First-principles data

Q: What does LDA give for Lu2GaScO6 in P-6m2 (uniaxial strain ∥ [1-100]: +1.5%)?
A: The electron effective mass is 0.85 electron masses.

Q: What does WC give for a two-dimensional structure of bismuth sulfide (Bi2S3) (+2% in-plane biaxial strain)?
A: The electron effective mass is 0.15 electron masses.

Q: What does GLLB-SC give for Li2MgSi2O6 in R-3 (pressure: 12 GPa)?
A: The electron effective mass is 0.55 electron masses.

Q: What does PBEsol give for InGaN2 in Cm (-1.5% uniaxial strain along [001])?
A: The electron effective mass is 0.07 electron masses.

Q: What does LAK give for YIn5N6 in P2/m?
A: The electron effective mass is 0.12 electron masses.

Task: estimate the vdW-DF-cx result for Bi2FeAlO6 in R3 (+3% biaxial strain in the (0001) plane) (remark: not the ground state).
Answer: electron effective mass 3.62 electron masses

Task: estimate the PBEsol result for Mg2CdZn3O6 in P3m1.
Answer: electron effective mass 0.24 electron masses

Task: estimate the PBEsol result for LiCuIn2Se4 in I-4 (under biaxial strain of -1% in the (001) plane).
Answer: electron effective mass 0.07 electron masses

Task: estimate the PBEsol result for HfSn3O8 in Cmmm (pressure: 4.5 GPa).
Answer: electron effective mass 0.21 electron masses

Task: estimate the PBEsol result for Sc3InAlN5 in R3m.
Answer: electron effective mass 0.36 electron masses

Q: What does PW91 give for rock salt gallium nitride in Fm-3m (uniaxial [111] strain of +1.6%, laterally clamped) (remark: doubtful: the gap is so narrow that the bands may be inverted)?
A: The electron effective mass is 0.21 electron masses.
Experimentally, unstrained GaN (P63mc) has an electron mass of 0.22 m_e (300 K, experimental literature value).

Q: What does PBEsol give for Cd2SSe in P3m1?
A: The electron effective mass is 0.08 electron masses.

Q: What does r²SCAN give for potassium hexabromoselenate (K2SeBr6) in Fm-3m (uniaxial strain ∥ [111]: -1%) (remark: doubtful)?
A: The electron effective mass is 0.36 electron masses.

Q: What does LDA give for NaMnBi in P4/nmm (ε_biax = +1.5% in the (110) plane, all other strains zero) (remark: doubtful: the result may have an error that comes from the set-up or the analysis)?
A: The electron effective mass is 1.22 electron masses.

Q: What does WC give for NaSc2AuO4 in C2/m?
A: The electron effective mass is 0.68 electron masses.

Q: What does PBEsol give for TaNbSb2O10 in Pm?
A: The electron effective mass is 0.54 electron masses.

Q: What does r²SCAN give for Al3BN4 in P-43m?
A: The electron effective mass is 0.46 electron masses.

Task: estimate the PBEsol result for CdZnSi2S6 in R3.
Answer: electron effective mass 0.57 electron masses

Task: estimate the PBEsol result for anatase hafnium oxide.
Answer: electron effective mass 0.58 electron masses

Q: What does r2SCAN+rVV10 give for Ca3MnO4 in P4/mmm (remark: not the ground state)?
A: The electron effective mass is 0.80 electron masses.

Task: estimate the r2SCAN+rVV10 result for ScPbAsBr2 in P-6m2 (remark: doubtful).
Answer: electron effective mass 0.39 electron masses

Q: What does LDA give for NbS2Cl2 in C2/m (-1.6% uniaxial strain along [100]) (remark: doubtful)?
A: The electron effective mass is 0.71 electron masses.

Task: estimate the mBJ result for delafossite ScCuO2 in R-3m (pressure: 1.5 GPa).
Answer: electron effective mass 0.83 electron masses

Task: estimate the mBJ result for GaAl5P2Sb4 in Cm.
Answer: electron effective mass 0.34 electron masses

Task: estimate the GLLB-SC result for Cd2MgS3 in P3m1 (ε_biax = +3.6% in the (0001) plane, all other strains zero).
Answer: electron effective mass 0.21 electron masses

Task: estimate the RPBE+D3 result for InAlSb2 in Pmn21.
Answer: electron effective mass 0.04 electron masses

Task: estimate the WC result for Mo4SeTe7 in Pm (remark: doubtful).
Answer: electron effective mass 0.52 electron masses

Task: estimate the r2SCAN+D3(BJ) result for cubic perovskite cesium calcium fluoride.
Answer: electron effective mass 0.45 electron masses

Q: What does PBEsol give for sodium oxide (Na2O) in Pn-3m?
A: The electron effective mass is 0.23 electron masses.

Q: What does PBE+D2 give for Mo2Se3Te in P3m1 (under biaxial strain of +2.4% in the (0001) plane)?
A: The electron effective mass is 0.68 electron masses.

Task: estimate the PBEsol result for K2SnSe3 in P-1.
Answer: electron effective mass 0.33 electron masses

Task: estimate the GLLB-SC result for zinc sulfide (ZnS) in P63mc (under biaxial strain of +1.6% in the (11-20) plane).
Answer: electron effective mass 0.20 electron masses
As measured, unstrained ZnS (phase not stated) has an electron mass of 0.28 m_e (300 K).